Calculated properties

Calculations on CrKSe<sub>2</sub> in Fd-3m with r2SCAN meta-GGA yield a cell volume per atom of 23 Å³/atom.

Calculations on Rh<sub>3</sub>Si<sub>8</sub>Y<sub>8</sub> in Pm with r2SCAN meta-GGA yield a cell volume per atom of 21 Å³/atom.

Calculations on Ba<sub>4</sub>CrFe<sub>3</sub>O<sub>8</sub> in P-4 with r2SCAN meta-GGA yield a cell volume per atom of 15 Å³/atom.

In the lab, BPO4 (P3121) shows a volume of 9.48 Å³/atom (diffraction). With r2SCAN meta-GGA, we obtain for BPO4 in Pc a cell volume per atom of 10 Å³/atom.

In experiments on TlInSe2 (I4/mcm), the volume is 27.77 Å³/atom (diffraction). Calculations on tetragonal TlInSe2 in I4/mcm with rev-vdW-DF2 yield a cell volume per atom of 28 Å³/atom.

Calculations on Ga<sub>12</sub>PtY<sub>4</sub> in Im-3m with r2SCAN meta-GGA yield a cell volume per atom of 19 Å³/atom.

When BaNb2O6 (P21/c) is measured, the volume is 13.86 Å³/atom (diffraction). Calculations on BaNb2O6 in Amm2 with r2SCAN meta-GGA yield a cell volume per atom of 14 Å³/atom.

With r2SCAN+rVV10, we obtain for CoK<sub>5</sub>O<sub>2</sub>Te in P4/mmm a cell volume per atom of 28 Å³/atom.

Calculations on Na5TlIn2Ga2 in I-4 with r2SCAN meta-GGA yield a cell volume per atom of 24 Å³/atom.

With r2SCAN meta-GGA, we obtain for Li<sub>4</sub>O<sub>6</sub>SbSc in C2 a cell volume per atom of 10 Å³/atom.

Calculations on CuHg<sub>3</sub>Zr<sub>4</sub> in I4/mmm with GGA-PBE yield a cell volume per atom of 21 Å³/atom.

Calculations on In<sub>3</sub>Lu<sub>12</sub>Ni<sub>2</sub> in I4/mmm with r2SCAN meta-GGA yield a cell volume per atom of 25 Å³/atom.